Computed values

At the GLLB-SC level, CaZnBr$_4$ (C2/m) shows a computed VBM–CBM gap of 4.95 eV.
According to PBE, the Sn$_3$CGe$_2$ (11-20) surface (P3m1) (8.3 Å thin film) has an electron affinity (EA) of 4.16 eV.
According to PBEsol, GeSb$_2$Se$_4$ (R-3m) has a V/N of 23.5 Å3/atom.
At the PBE+D3 level, CaCdCl4 (C2/m) (remark: without LO-TO splitting) shows a highest phonon wavenumber at q = 0 (without LO–TO splitting) of 253 cm-1.
According to PBE, the M'-YTaO$_4$ (010) surface (5.5 Å thin film) has a VBM depth below vacuum of 7.64 eV.
At the PBEsol level, AlB$_2$ (P6/mmm) shows a density of states within about 0.4 eV of the Fermi energy of 0.127 states/eV per atom.
At the MACE-MPA-0 (machine-learned potential) level, neutral v$_{Te}$ (next to 4 Zn) in MgZnTe$_2$ (P3m1) (relative to the pure elements, supercell of 32 atoms) shows a defect formation enthalpy ΔH$_f$ of 2.96 eV.
According to SevenNet-l3i5 (machine-learned potential), Ni$_3$Sn$_4$ (C2/m) has a formation energy of -0.24 eV/atom. Experiment gives Ni3Sn4 (C2/m) a formation enthalpy of -168 kJ/mol.
At the PBEsol level, neutral C$_{i}$ in TiNbAlC (P-3m1) (relative to the pure elements, supercell of 32 atoms) (remark: doubtful: it includes the strain energy of another functional's geometry) shows a defect formation enthalpy ΔH$_f$ of 1.33 eV.
At the PBEsol level, SnSi$_2$ (Imm2) (remark: doubtful: it includes the strain energy of another functional's geometry) shows a formation energy of 0.13 eV/atom.
According to PBE, the hexagonal Li$_3$P (10-10) surface (7.3 Å thin film) has an electron affinity (EA) of 3.40 eV.
According to PBE, SnGe$_3$ (Pmn2$_1$) has a V/N of 26.8 Å3/atom.